First-principles data

Within SevenNet-0 (machine-learned potential), Cs2Pb2Br3Cl3 [R-3m, rhombohedral] ((0001) in-plane biaxial strain of +2%) is found to have an average volume per atom of 41.1 Å³ per atom. Within SevenNet-l3i5 (machine-learned potential), GdGa3O6 [R3] is found to have a Voigt–Reuss–Hill shear modulus of 58.55 GPa, a Hill-averaged Young's modulus of 155.8 GPa, an elastic modulus C11 of 275.3 GPa, an elastic modulus C12 of 147.0 GPa, an elastic modulus C13 of 87.08 GPa and an elastic modulus C33 of 212.9 GPa. Nb2W2Mo3 [R3m, rhombohedral] (under 20 GPa pressure) was studied in r²SCAN+rVV10, where its calculated band gap equals 0.00 eV. Within PBEsol, SiC [P3m1] is found to have a calculated min. direct gap of 2.529 eV. When SiC (3C, F-43m) is measured, the smallest direct gap is 6.0 eV (298 K). BaCaTi2O6 [I-42m] was studied in PBE+U (remark: without LO-TO splitting), where its maximum zone-center phonon frequency (no LO-TO splitting) equals 755 cm^-1. In2Ga3AlN6 [P3m1] (+1.6% biaxial strain in the (11-20) plane) was studied in PET-MAD-S 1.6 (machine-learned potential), where its average volume per atom equals 12.8 Å³ per atom. Within revPBE, fluorite-type CoSi2 [Fm-3m, cubic] ((110) in-plane biaxial strain of -1.5%) is found to have an average volume per atom of 12.8 Å³ per atom. Experimentally, unstrained CoSi2 (Fm-3m) has a volume of 12.87 Å³/atom (diffraction). Within r2SCAN, Pb2ZrHfO6 [Amm2, orthorhombic] is found to have a calculated band gap of 2.62 eV. Within PET-OMAD-S (machine-learned potential), 24R-ZnS is found to have an average volume per atom of 19.2 Å³ per atom. In the lab, ZnS (P63mc) shows a volume of 19.81 Å³/atom (diffraction). Within LDA, K2SeBr6 [Fm-3m] (-2% uniaxial strain along [110]) is found to have a calculated min. direct gap of 1.600 eV. PbVGe2 [P3m1, trigonal] was studied in r2SCAN (remark: doubtful: it includes the strain energy of another functional's geometry), where its formation enthalpy equals 0.24 eV/atom. delafossite CuRhO2 was studied in PBEsol, where its average volume per atom equals 11.5 Å³ per atom. In experiments on it, the volume is 11.71 Å³/atom (diffraction). WC-type MoN was studied in r²SCAN+D3(BJ), where its formation enthalpy equals -0.46 eV/atom. Experiment gives MoN (phase not stated) a formation enthalpy of -17 kcal/mol, or -0.369 eV/atom. Within PET-MAD-S 1.6 (machine-learned potential), AgCu2Al [F-43m, cubic] is found to have a Voigt–Reuss–Hill shear modulus of 29.15 GPa, a Hill-averaged Young's modulus of 81.16 GPa, an elastic modulus C11 of 129.0 GPa, an elastic modulus C12 of 123.6 GPa, an elastic modulus C44 of 84.61 GPa and a Voigt-Reuss-Hill Poisson ratio ν_VRH of 0.392. Within PBEsol, monoclinic WP2 (-2.25% [100] uniaxial strain, lateral dimensions fixed) is found to have a mean NN distance of 2.354 angstrom, a d_min(P–first shell) of 2.157 angstrom and a d_max from P to its first coordination shell of 2.732 angstrom. Sn4S4Se3Te [P3m1, trigonal] was studied in LDA, where its electronic DOS in a window of about ±0.4 eV centered on the Fermi energy equals 0.171 states/eV per atom. Within PBEsol, PbFCl-type YOCl is found to have a mass density of 4.750 g/cm³, a mean NN distance of 2.489 angstrom, a lattice parameter a of 3.864 angstrom, a unit cell dimension c of 6.574 angstrom and an avg. NN distance at the Y site (4 neighbors) of 2.228 angstrom. When it is measured, a = 3.903, c = 6.597 Å (PbFCl type). 2H-GaSb was studied in WC, where its minimum optical phonon frequency ω_min at the Γ point (imaginary modes negative) equals 37.23 cm^-1. orthorhombic tridymite (SiO2) [C222_1, orthorhombic] (+3% [010] uniaxial strain) was studied in PBEsol, where its ε(0) equals 4.0. As measured, unstrained SiO2 (amorphous, quartz glass) has a static permittivity of 3.8. Within PBE+D3(BJ), alpha-MgCl2 [R-3m, rhombohedral] is found to have a minimum optical phonon frequency ω_min at the Γ point (imaginary modes negative) of 156.9 cm^-1 and an average ε∞ of 2.871. Within GLLB-SC, YGaAl4N6 [Cm] (+4.5% biaxial strain in the (100) plane) is found to have a calculated band gap of 4.16 eV. TaNbO5 [Pmc21] (-1.2% biaxial strain in the (010) plane) was studied in PBEsol (remark: without LO-TO splitting), where its maximum zone-center phonon frequency (no LO-TO splitting) equals 998 cm^-1. Within r2SCAN, GeBi2Sb2Te7 [P-3m1, trigonal] is found to have a direction-averaged hole mass mh (harmonic mean) of 0.073 mₑ. ZrN [Fm-3m, cubic] (cell parameters taken from InN) was studied in LDA, where its electronic DOS in a window of about ±0.2 eV centered on the Fermi energy equals 0.341 states/eV per atom, its mean magnitude of the group velocity on the Fermi surface equals 10.03 10⁵ m/s, its Voigt–Reuss–Hill shear modulus equals 147.8 GPa, its Hill-averaged Young's modulus equals 363.4 GPa, its elastic modulus C11 equals 485.9 GPa and its elastic modulus C12 equals 93.23 GPa. As measured, unstrained ZrN (NaCl type, Fm-3m) has a shear modulus of 159 GPa. As measured, unstrained ZrN (cubic, Fm-3m) has a Young's modulus of 500 GPa. As measured, unstrained ZrN (rock salt, Fm-3m) has a C11 of 471 GPa and a C12 of 88 GPa.